DFT results

Task: estimate the MACE-MPA-0+D3(BJ) (machine-learned potential) result for a neutral Se vacancy (site 8 of 8) in In3Ga5Se8 [P3m1] (64-atom cell, from the pure elements).
Answer: ΔEf 2.0 eV

Q: What does EV93 give for Sn3SiO8 [P3m1]?
A: The conduction-band effective mass is 0.39 m0.

Task: estimate the DFT-HSE06 result for Ti2Ta2AlC3 [P3m1].
Answer: near-Fermi-level density of states (DOS, window half-width ≈ 0.4 eV) 0.225 states/eV per atom

Q: What does optPBE-vdW give for Y8CTe3S3 [R-3m]?
A: The near-Fermi-level density of states (DOS, window half-width ≈ 0.4 eV) is 0.461 states/eV per atom.

Q: What does EV93 give for a (010) slab of PdHfSi2 [Pmc21] (20.9 Å thick layer)?
A: The work function Φ is 3.1 eV.

Q: What does HSEsol give for MoTi [Pmmn]?
A: The calculated energy band gap is 0.0 eV.

Q: What does DFT-r2SCAN give for an Au-on-Pt substitution (Au_{Pt}) (site 1 of 4) in AgPt9V2 [P4/mmm] (site fraction 1/18)?
A: The near-Fermi-level density of states (DOS, window half-width ≈ 0.4 eV) is 0.819 states/eV per atom, the DOS spin polarization near EF is 29.25 % and the maximum local spin moment is 1.365 Bohr magnetons.

Q: What does HISS give for a neutral Fe-on-Al antisite in Fe2AlGe [P4/mmm] (32-atom cell)?
A: The near-Fermi-level density of states (DOS, window half-width ≈ 0.4 eV) is 0.265 states/eV per atom, the DOS spin polarization near EF is -31.46 % and the maximum local spin moment is 3.100 Bohr magnetons.

Task: estimate the mBEEF result for a (100) slab of FeMnYSi2 [I-4m2] (7.7 Å thick layer) (remark: doubtful: it includes the strain energy of another functional's geometry).
Answer: surface energy 2.0 J/m2

Q: What does MGGAC give for SnTaZr2Se8 [Pm]?
A: The calculated energy band gap is 0.0 eV.

Q: What does DFT-PBEsol give for Zn3Ag2Au6 [C2/m]?
A: The E_form is -0.1 eV atom⁻¹.

Task: estimate the DFT-HSE06 result for a (100) slab of Si2CGe [C2] (12.0 Å thick layer).
Answer: calculated energy band gap 0.7 eV

Task: estimate the DFT-r2SCAN result for a neutral H interstitial in Sr2Zn4GeSi3 [P-4m2] (30-atom cell).
Answer: maximum host-atom displacement 0.355 Å

Q: What does DFT-HSE06 give for a (110) slab of Rh4TiZr3 [P4/mmm] (4.4 Å thick layer)?
A: The work function Φ is 3.8 eV.

Task: estimate the r2SCAN+D3(BJ) result for HfBa2Se4 [I4/mmm].
Answer: volume per atom 31 Å³/atom

Q: What does MS-B86bl give for Bi substituting for W (next to 6 Se) in TaWSSe3 [P3m1] (1 in 6)?
A: The near-Fermi-level density of states (DOS, window half-width ≈ 0.4 eV) is 0.428 states/eV per atom.

Q: What does SevenNet-l3i5 (machine-learned potential) give for InTlSrBaI6 [R3]?
A: The bulk modulus B is 11 GPa.

Q: What does DFT-r2SCAN give for a neutral missing Nb atom (v_{Nb}) in NbTa5C6 [P-3m1] (simulation box of 48 atoms)?
A: The near-Fermi-level density of states (DOS, window half-width ≈ 0.4 eV) is 0.288 states/eV per atom.

Q: What does DFT-r2SCAN give for a Ga-on-Cu substitution (Ga_{Cu}) in CuAu3 [Pm-3m] (site fraction 1/8)?
A: The near-Fermi-level density of states (DOS, window half-width ≈ 0.4 eV) is 0.294 states/eV per atom.

Task: estimate the DFT-HSE06 result for a Bi-on-Ge substitution (Bi_{Ge}) (site 1 of 3) in Cu4La2Ge3As [P4mm] (site fraction 1/9).
Answer: substitution energy E_sub 0.9 eV

Q: What does DFT-HSE06 give for SnGe6Si [I-4]?
A: The strong-absorption edge at α = 10 × 10⁴ cm⁻¹ is 1.911 eV, the R at 589 nm is 43.62 %, the refractive index at 589 nm is 4.698, the optical constant k at λ = 589 nm is 0.930, the refractive index at 193 nm is 1.080 and the optical constant k at λ = 193 nm is 2.824.

Q: What does DFT (LDA) give for Ag3Zr4 [I4/mmm]?
A: The near-Fermi-level density of states (DOS, window half-width ≈ 0.2 eV) is 0.595 states/eV per atom.

Q: What does DFT-PBEsol give for Li2KCs3Sb2 [Pm]?
A: The volume per atom is 40 Å³/atom.

Task: estimate the optB88-vdW result for As substituting for O in Rb3WO3F3 [R3] (1 in 9).
Answer: total magnetization of the cell 1 Bohr magnetons and maximum local spin moment 0.727 Bohr magnetons

Task: estimate the MACE-MPA-0 (machine-learned potential) result for the (10-10) surface of CaBi [P63/mmc] (4.2 Å film).
Answer: surface energy 0.5 J/m2

Q: What does DFT-r2SCAN give for Zn3HgS3Te [Cm]?
A: The lattice parameter a is 15.05 Å, the b is 3.991 Å and the unit-cell edge length c is 6.930 Å.

Q: What does DFT-PBEsol give for GaKTe2 [I-42d] (remark: doubtful: the cell is unstable against strain in DFT)?
A: The elastic modulus C11 is 46.57 GPa, the elastic modulus C12 is 18.39 GPa, the elastic modulus C13 is 14.11 GPa, the elastic modulus C33 is 15.97 GPa and the elastic modulus C44 is 8.72 GPa.

Task: estimate the DFT-r2SCAN result for VRb2Cl5Br [I4mm] (remark: doubtful: the run may have ended in a false, metastable or unconverged electronic or spin state).
Answer: near-Fermi-level density of states (DOS, window half-width ≈ 0.4 eV) 0.328 states/eV per atom, DOS spin polarization near EF 99.29 % and maximum local spin moment 1.062 Bohr magnetons

Task: estimate the HSEsol result for AlIn4P5 [I-4m2].
Answer: calculated energy band gap 1.7 eV
Measurements on Al0.2In0.8P (P63mc) find a band gap of 1.8 eV (nanostructure, 300 K, broad cathodoluminescence peak assigned to the shell).

Q: What does DFT-r2SCAN give for In3La12Mg [P4/mmm]?
A: The E_form is -0.3 eV atom⁻¹.

Q: What does DFT-PBEsol give for a (010) slab of Cu2Y2O5 [C2/m] (5.8 Å thick layer)?
A: The electron affinity (EA) is 4.3 eV.

Task: estimate the rMS-RPBEl result for a (101) slab of ScLa4 [I4/mmm] (10.7 Å thick layer).
Answer: near-Fermi-level density of states (DOS, window half-width ≈ 0.2 eV) 1.648 states/eV per atom